Computed values

Calculations on Ge2NiPd [P21/m] (-1.5% biaxial strain in the (001) plane) with DFT-LDA yield a first-shell Ni bond distance (max.) of 2.884 Å and a strain perpendicular to the (001) plane of 1.940 %.

Calculations on Ru2Al9 [P21/c] with SevenNet-0 (machine-learned potential) yield a lowest optical phonon frequency at Γ (imaginary shown as negative) of 30.23 1/cm.

With GGA-PBEsol, we obtain for ordered MnS0.5Se0.5 [R-3m] (+3.6% biaxial strain in the (11-20) plane) (remark: not the ground state) a lattice constant c of 18.23 Å, a mass density of 5.357 g cm⁻³, a ⟨dNN⟩ of 2.523 Å, a minimum first-shell distance around Mn of 2.489 Å, a first-shell Mn bond distance (max.) of 2.697 Å and a strain perpendicular to the (11-20) plane of -2.092 %.

Calculations on ordered InP0.5As0.25Sb0.25 [Cm] with GGA-PBE yield a V/N of 29.6 A^3/atom.

With PBE+D3(BJ), we obtain for NbReS2Se2 [R3m] (at 1 GPa) a V/N of 18.3 A^3/atom.

With GGA-PBEsol, we obtain for FePd [Pm-3m] (on the lattice of CoFe) a ⟨dNN⟩ of 2.434 Å and a mean bond length between the Pd site and its 8 nearest neighbours of 2.434 Å.

With PET-OMAD-S+D3(BJ) (machine-learned potential), we obtain for HfSSe [P3m1] (+2% uniaxial strain along [11-20], other dimensions held) an energy difference ΔE with respect to the unstrained lattice of 3.151 meV atom⁻¹ and a uniaxial stress (tension positive) of 2.376 GPa.

Calculations on InSn [P63/mmc] with MS2 (remark: doubtful: it includes the strain energy of another functional's geometry) yield a formation enthalpy of 0.07 eV/atom.

With GGA-PBE, we obtain for ordered Na0.5Li0.5Cl0.5I0.5 [P4/mmm] a formation enthalpy of -1.53 eV/atom.

With DFT-LDA, we obtain for Ru2FeSn [Fm-3m] a DOS near EF (about ±0.2 eV) of 0.843 states/eV per atom, a ⟨vF⟩ of 2.973 10⁵ m/s, a spin polarization near the Fermi level of 38.82 % and a largest on-site spin moment of 2.947 μ_B. When it is measured, the ordered moment is 3.16 μB (for Fe, at 15 K, by neutron diffraction, on a powder).

Calculations on In3Br2I [P-6m2] with GGA-PBEsol yield a Debye temperature from elastic wave velocities of 99.44 K.

With revTPSS, we obtain for WMoO6 [P4/mmm] (at 7.5 GPa) (remark: doubtful) a DOS near EF (about ±0.2 eV) of 0.078 states/eV per atom.

Calculations on Rb5AgTe3 [P-62m] (at 2 GPa) with HSE06@PBE yield a calculated lowest direct bandgap of 1.815 eV.

With GGA-PBEsol, we obtain for Cu3In [P-3m1] (on the lattice of Ag3In) (remark: doubtful) a ⟨vF⟩ of 8.575 10⁵ m/s.

Calculations on TaTi2MoCN3 [P3m1] with SevenNet-l3i5 (machine-learned potential) yield a formation enthalpy of -0.89 eV/atom.

Calculations on ZrW3Si4 [Pmm2] with SCAN (remark: doubtful: it includes the strain energy of another functional's geometry) yield a formation enthalpy of -0.04 eV/atom.

With GGA-PBE, we obtain for an ultrathin sheet of ordered InTe0.5Se0.25S0.25 (+1.5% uniaxial strain along a shortest lattice vector, other dimensions held) a ⟨dNN⟩ of 2.731 Å, an out-of-plane distance between the outermost atoms of 5.481 Å, a minimum first-shell distance around Se of 2.725 Å and a first-shell Se bond distance (max.) of 2.725 Å.

Calculations on InN6Sc2Y3 [P3m1] with r²SCAN yield a hole conductivity effective mass (directional harmonic mean) of 0.621 mₑ.

With MACE-MPA-0 (machine-learned potential), we obtain for ordered Sn0.25Ge0.125Si0.625 [Cm] a polycrystalline shear modulus in the Voigt-Reuss-Hill approximation of 29.07 GPa, a Young's modulus (Voigt–Reuss–Hill average) of 76.29 GPa, a ν_VRH of 0.312, a hardness (Vickers, empirical estimate) of 4.389 GPa, a polycrystalline longitudinal sound velocity of 5.240 km/s and an isotropic aggregate VS of 2.738 km/s.

With r2SCAN+D3(BJ), we obtain for Al2LaO6Y [R32] (+2.4% uniaxial strain along [11-20]) (remark: without LO-TO splitting) an ω_max(Γ) of 764 1/cm.

Calculations on Al6As2N3P [Cm] (-4.5% uniaxial strain along [001], other dimensions held) with revPBE+D3(BJ) yield an energy difference ΔE with respect to the unstrained lattice of 16.82 meV atom⁻¹ and a uniaxial stress (tension positive) of -8.203 GPa.

Calculations on AsBiF2N2 [C2/c] with PBE0@PBE yield a calculated lowest direct bandgap of 3.929 eV.

Calculations on HfSeTe [P-6m2] with rev-vdW-DF2 yield a formation enthalpy of -0.90 eV/atom.

With GGA-PBEsol, we obtain for Bi2MgO5 [Cmcm] a DOS near EF (about ±0.4 eV) of 0.307 states/eV per atom.

With MACE-MPA-0+D3(BJ) (machine-learned potential), we obtain for zinc silicon nitride (ZnSiN2) [R3m] a B0 of 178 GPa.

With GGA-PBEsol, we obtain for Sc3InGa2N6 [P3m1] (-1.2% biaxial strain in the (0001) plane) a lowest optical phonon frequency at Γ (imaginary shown as negative) of 76.20 1/cm, a mean electronic dielectric constant ε∞ of 9.514 and an orientationally averaged refractive index in the long-wavelength limit of 3.084.

Calculations on ordered ZnS0.5Se0.25Te0.25 [P1] (P1 order with 50% unlike pairs) with GGA-PBE yield a V/N of 23.2 A^3/atom.

With PBE+U, we obtain for EuSn6V6 [P6/mmm] a largest on-site spin moment of 6.670 μ_B.

With PET-OMat-S (machine-learned potential), we obtain for ordered Hf0.25Zr0.75N [P-6m2] (remark: without LO-TO splitting) an ω_max(Γ) of 623 1/cm.

Calculations on zirconium(IV) oxide (ZrO2) [Pbca] with PET-OMat-S (machine-learned potential) yield a V/N of 13.6 A^3/atom. Experiment gives ZrO2 (P21/c) a volume of 11.70 Å³/atom (diffraction).

With HSE, we obtain for La2O7TaY [Cmmm] a calculated energy gap of 4.65 eV.

With PBE+D3(BJ), we obtain for MoReS3Se [P3m1] (+3% biaxial strain in the (0001) plane, other dimensions held) a ⟨dNN⟩ of 2.430 Å, a minimum first-shell distance around Re of 2.373 Å and a first-shell Re bond distance (max.) of 2.572 Å.